Calculated properties

HSE06 + spin-orbit coupling predicts that wurtzite cadmium(II) telluride has a 900 K intrinsic carrier concentration of 4.2e+15 cm^-3.
r²SCAN+rVV10 predicts that Cd2I7Tl3 (Pbam) (remark: has imaginary modes; without LO-TO splitting) has a maximum zone-center phonon frequency (no LO-TO splitting) of 169 cm⁻¹.
r²SCAN+rVV10 and r²SCAN gives ZnIn2S4 (P63mc) an average electronic dielectric constant of 6.80. As measured, ZnIn2S4 (phase not stated) has an electronic permittivity of 6 (in the basal plane, 300 K, uniaxial (non-spinel) modification, infrared).
DFT (r2SCAN) gives SnGe7 (P-43m) (at 300 K) a lattice component of thermal conductivity (κ_l) of 36 W m⁻¹ K⁻¹, a lattice thermal conductivity κ_pure of isotopically pure material of 39 W m⁻¹ K⁻¹, a phonon thermal conductivity for a grain size of 100 nm of 12 W m⁻¹ K⁻¹, a lattice thermal diffusivity (D_lat) of 22 mm²/s, a C_V of 1.59 MJ/(m³ K) and a heat-capacity-weighted mean anharmonic linewidth relative to frequency (%) of 0.47. When Ge0.875Sn0.125 (alloy, Fd-3m) is measured, the thermal conductivity is 5.2 W/(m K) (film, 700 nm, 295 K, Raman thermometry).
r²SCAN+rVV10 gives indium(II) sulfide (P63/mmc) (at 600 kelvin) a median speed of the phonons responsible for heat conduction along the hardest heat-flow direction of 1.1 km s⁻¹ and a median heat-carrier lifetime in the least thermally conductive direction of 37 ps.
DFT (r2SCAN) gives neodymium triformate (R3m) an ordinary index of refraction n_o (E ⊥ c) of 1.716 and a n_c of 1.700.
r²SCAN + spin-orbit coupling gives D023 HfAl3 (I4/mmm) (remark: The undoped crystal's own electrons and holes change the coefficient by 10 μV/K or more up to 10²¹ per cm³ at 300 K, up to 10²¹ at 600 K and up to 10²¹ at 900 K, and the second set's often at heavier doping and lower temperature too. Those values, of which some even have their sign reversed, hang on the overlap, and on giving electrons and holes the same relaxation time) an intrinsic electrical conductivity divided by the relaxation time at 300 K of 430 ×10¹⁸ per Ω m s, an intrinsic electrical conductivity divided by the relaxation time at 600 K of 430 ×10¹⁸ per Ω m s and an intrinsic electrical conductivity divided by the relaxation time at 900 K of 430 ×10¹⁸ per Ω m s.
DFT (r2SCAN) predicts that SrHCl (P4/nmm) has a V/N of 19.6 Å³/atom. Measurements on SrHCl (P4/nmm) find a volume of 19.55 Å³/atom (diffraction).